DFT (LDA) run on AlInO3 (space group No. 161), (11-20) facet, film thickness 5.2 Å finished: ionization energy = 6.7 eV
DFT (PBEsol) run on InGaN2 (space group P3m1), O substituting for N (site 3 of 6), 1 in 18 finished: lattice constant a = 3.364 Å, lattice constant c = 16.55 Å, mean distance from the doped site to its 4 nearest neighbours = 2.151 Å, change in volume per atom = 0.910 %
r2SCAN+D3(BJ) run on Pt6Se5STe6 (space group No. 157) finished: energy of mixing from PtSTe and PtSeTe in the P-3m1 structure = 0.631 meV/atom
DFT (PBE) run on AuInSn (space group P3m1), (11-20) surface, 7.5 Å film finished: mean distance to the nearest neighbour = 2.784 Å, distance between the film's outermost nuclei = 5.541 Å, shortest distance between two atoms = 2.772 Å
DFT (r2SCAN) run on B6P5N (space group Cm), neutral P vacancy (site 3 of 3), 36-atom cell finished: mean outward shift of the defect site's first shell of neighbours = 0.058 Å, largest shift of a host atom = 0.200 Å
DFT (PBEsol) run on CoNiSi4 (space group No. 12), (100) facet, film thickness 6.2 Å finished: mean distance to the nearest neighbour = 2.269 Å, distance between the film's outermost nuclei = 4.416 Å, shortest distance between two atoms = 2.246 Å
hybrid DFT (HSE06) run on FeAlO3 (space group No. 155), Mn replacing Fe (Mn_Fe), substituted fraction x = 1/8 finished: computed widest gap near the Fermi level = 1.924 eV, computed gap between filled and empty levels = 1.540 eV, net spin moment of the cell = 1 μB, largest spin moment on one atom = 3.934 μB
DFT (PBE) run on ordered Mg0.5Zn0.5Se (space group No. 160), P replacing Se (P_Se) (next to 3 Mg and 1 Zn), substituted fraction x = 1/14 (remark: doubtful: the moment doesn't fit the electron count, so bands are partly filled on this k-mesh) finished: net spin moment of the cell = 0.895 μB, largest spin moment on one atom = 0.167 μB
DFT (LDA) run on ordered Ga0.25Al0.75N (space group No. 26) finished: computed widest gap near the Fermi level = 3.418 eV, computed gap between filled and empty levels = 3.418 eV; vs measured: Ga0.25Al0.75N (alloy, wurtzite, P63mc): band gap 5.25 eV (film, 300 K, deep-UV photoluminescence)
DFT (PBE) run on CdCaAsCl (space group No. 187) finished: lattice constant a = 4.720 Å, lattice constant c = 6.100 Å, density = 3.708 g/cm³, mean distance to the nearest neighbour = 2.725 Å, shortest distance between two atoms = 2.725 Å
DFT (PBEsol) run on rhombohedral BaTiO3, neutral O vacancy (V_O), cell size N_atoms = 35 finished: mean outward shift of the defect site's first shell of neighbours = 0.235 Å, largest shift of a host atom = 0.327 Å
DFT (LDA) run on Ge3Si3N8 (space group Cc), neutral N vacancy (site 2 of 8), 28-atom cell, from the pure elements (remark: doubtful: it includes the strain energy of another functional's geometry) finished: defect formation energy = 5.3 eV